We ran DFT-HSE06 on PbMgSSe in R3m (P = 6 GPa) and found that its calculated smallest direct gap is 1.343 eV.
When intermetallic Au6In5Bi in R32 (uniaxial strain ∥ [1-100]: +4.5%) is calculated with r2SCAN+SOC, the density of states within about 0.4 eV of the Fermi level is 0.364 states/eV per atom.
When NaAu2As in Cmcm is calculated with DFT-r2SCAN, the energy of formation is -0.32 eV per atom.
We ran SevenNet-l3i5 (machine-learned potential) on intermetallic Ba8Cu3Au3Zn2 in P1 and found that its energy of formation is -0.37 eV per atom.
When beta-V2O5 in P2_1/m is calculated with HSE06+D3(BJ), the calculated band gap is 2.83 eV. Experimentally, V2O5 (Pmmn) has an optical gap of 2.31 eV (powder, diffuse reflectance).
We ran DFT (LDA) on Mn2GeAl in P4/mmm and found that its net moment is 0.59 μB per atom.
When PbZnTe2 (lead zinc telluride) in R-3m (P = 0.5 GPa) is calculated with SevenNet-0 (machine-learned potential), the volume is 29.1 Å³ per atom.
When hexagonal BN ((0001) biaxial strain, ε∥ = -4.5%, ε⊥ = 0) is calculated with DFT (LDA) (remark: doubtful), the hole mass (harmonic mean over directions) is 0.869 m_e.
We ran MACE-MPA-0 (machine-learned potential) on LiCdInSe3 (lithium cadmium indium selenide) in Cm (remark: without LO-TO splitting) and found that its top optical phonon is 359 cm⁻¹.
We ran DFT-HSE06 on Li2ScInS4 (lithium scandium indium sulfide) in P222_1 and found that its calculated smallest direct gap is 3.838 eV.
When Ta3B2 (tantalum boride) in P4/mbm (-4.5% (110) biaxial strain) is calculated with LDA (VWN)+SOC, the density of states within about 0.2 eV of the Fermi level is 0.282 states/eV per atom.
When Hf8SiC3 in R-3m is calculated with DFT-r2SCAN, the reflectance at 589 nm is 47.04 %, the refractive index at 589 nm is 2.743, the extinction coefficient at 589 nm is 2.590, the refractive index at 193 nm is 1.980 and the extinction coefficient at 193 nm is 1.802.
We ran DFT-r2SCAN on intermetallic Pd7Ni3 in C2/m and found that its calculated band gap is 0.00 eV.
When GdKS2 (gadolinium potassium sulfide) in R-3m is calculated with DFT-HSE06, the largest spin moment on one atom is 6.863 μB.
When UAsTe in P4/nmm (+4.5% biaxial strain in the (001) plane, other dimensions held) is calculated with MACE-MPA-0 (machine-learned potential), the energy relative to the unstrained cell is 49.15 meV/atom and the mean in-plane stress, positive in tension is 6.268 GPa.
We ran DFT-PBEsol on intermetallic Fe2Pt3Mn2 in C2/m (remark: not the ground state) and found that its mean distance from the Mn site to its 12 nearest neighbours is 2.704 Å.